First-principles data

Within r2SCAN+D3(BJ), V2MoSe6 (space group P-1) (C2/m order) is found to have an average volume per atom of 20.2 Å3/atom.
Within DFT-r2SCAN, CoIr₂NiY₂ (space group C2/m, #12) is found to have an average volume per atom of 16.3 Å3/atom.
K2TaNbO6 (space group Cm) (-1% uniaxial strain along [001]) was studied in DFT-r2SCAN, where its average volume per atom equals 12.8 Å3/atom.
HgInPd₁₀Se₂ (space group I4/mmm, #139) ((001) plane strained biaxially by -2%) was studied in PET-MAD-S 1.6 (machine-learned potential), where its average volume per atom equals 16.3 Å3/atom.
Within PET-OMAD-S (machine-learned potential), Cd₂Hg₂STe₃ (space group P1, #1) (-3% [001] uniaxial strain) is found to have an average volume per atom of 31.7 Å3/atom.
Within rVV10, Xe (xenon) (space group P6₃/mmc, #194) is found to have an average volume per atom of 54.4 Å3/atom.
HgMgSe₃TeZn₂ (space group Cm, #8) ((001) plane strained biaxially by -3%) was studied in DFT-PBEsol, where its average volume per atom equals 25.5 Å3/atom.
Al₃GaMg₂O₈ (space group R3m, #160) was studied in DFT-PBEsol, where its average volume per atom equals 9.6 Å3/atom.
Within PET-OMat-S (machine-learned potential), Ba₂InLi₆ (space group P-3m1, #164) (-3% [0001] uniaxial strain) is found to have an average volume per atom of 28.5 Å3/atom.
Within DFT-r2SCAN, Cd3Hg2SSe4 (space group R3m) is found to have an average volume per atom of 28.5 Å3/atom.
Within r2SCAN+D3(BJ), C2H6Cu (space group P21/c) is found to have an average volume per atom of 7.7 Å3/atom.
1T-titanium disulphide (space group P-3m1, #164) (-2% [0001] uniaxial strain) was studied in DFT (LDA), where its average volume per atom equals 17.0 Å3/atom. Measurements on unstrained TiS2 (P-3m1) find a volume of 19.14 Å³/atom (diffraction).
Al₄V₅ (space group I4/mmm, #139) ((110) plane strained biaxially by -0.5%) was studied in DFT-PBEsol, where its average volume per atom equals 13.9 Å3/atom.
MgSn5O6 (space group P4mm) was studied in rev-vdW-DF2, where its average volume per atom equals 17.9 Å3/atom.
Within HSE06+D3, C24H18N6 (space group P-1) (at 1 GPa) is found to have an average volume per atom of 9.2 Å3/atom. When C24H18N6 (P-1) at ambient pressure is measured, the volume is 10.20 Å³/atom (298 K, diffraction).
Within DFT-PBEsol, TiWNi2Si2 (space group P21/m) (at 10 GPa) is found to have an average volume per atom of 12.1 Å3/atom.
Within DFT-PBEsol, Sc2GaSb (space group Cmcm) is found to have an average volume per atom of 22.0 Å3/atom.
Within DFT-HSE06, BaMn₂Si₂ (space group I4/mmm, #139) (remark: doubtful: it relaxed to a cell whose proportions differ from the given one's by over 8%) is found to have an average volume per atom of 21.6 Å3/atom.
Within DFT-r2SCAN, Ag₂CaSe₄ (space group I4₁/a, #88) (under 4 GPa pressure) is found to have an average volume per atom of 22.1 Å3/atom.
Zr3Pd2Ni2Bi2As2 (space group Pm) was studied in PET-OMat-S (machine-learned potential), where its average volume per atom equals 19.4 Å3/atom.
Within DFT (LDA), Mg₂SSe₃Zn₂ (space group P-42₁m, #113) is found to have an average volume per atom of 22.6 Å3/atom.
Within vdW-DF-cx, PdZn (space group Pmmn) is found to have an average volume per atom of 14.0 Å3/atom. Measurements on PdZn (P4/mmm) find a volume of 14.06 Å³/atom (diffraction).
Within rev-vdW-DF2, C₂₈H₁₄Cl₂N₄ (space group P-1, #2) ((001) plane strained biaxially by +2.25%) is found to have an average volume per atom of 11.0 Å3/atom. Measurements on unstrained C28H14Cl2N4 (P-1) find a volume of 11.19 Å³/atom (274 K, diffraction).
Within DFT-r2SCAN, zinc-blende mercury(II) telluride is found to have an average volume per atom of 35.6 Å3/atom. Experimentally, it has a volume of 34.01 Å³/atom (diffraction).
Within SevenNet-0 (machine-learned potential), Ca₂Pb₂Sb₂Se (space group I4/mmm, #139) (remark: doubtful: it relaxed to a cell whose proportions differ from the given one's by over 8%) is found to have an average volume per atom of 34.9 Å3/atom.
Within DFT-PBEsol, MnPd₆Ti (space group P4/mmm, #123) is found to have an average volume per atom of 14.4 Å3/atom.
Cr₃S₄ (space group R-3, #148) (under 8 GPa pressure) was studied in DFT-PBEsol, where its average volume per atom equals 14.3 Å3/atom. Experimentally, Cr3S4 (C2/m) at ambient pressure has a volume of 15.71 Å³/atom (diffraction).
Within SevenNet-0 (machine-learned potential), SrCaAu2F8 (space group I422) is found to have an average volume per atom of 15.7 Å3/atom.
CuO₂Sn (space group C2/m, #12) ((010) plane strained biaxially by -1.5%) was studied in MACE-MPA-0+D3(BJ) (machine-learned potential), where its average volume per atom equals 17.1 Å3/atom.
FeNi3Cu4 (space group I4/mmm) (at 15 GPa) was studied in DFT-PBEsol, where its average volume per atom equals 10.3 Å3/atom.
Within PET-MAD-S 1.6 (machine-learned potential), AgAu₂In₂Sn (space group R3m, #160) ((0001) plane strained biaxially by -2.4%) is found to have an average volume per atom of 22.6 Å3/atom.
C4H5NO4Se (space group P-1) (+0.8% uniaxial strain along [010]) was studied in r2SCAN+D3(BJ), where its average volume per atom equals 10.3 Å3/atom.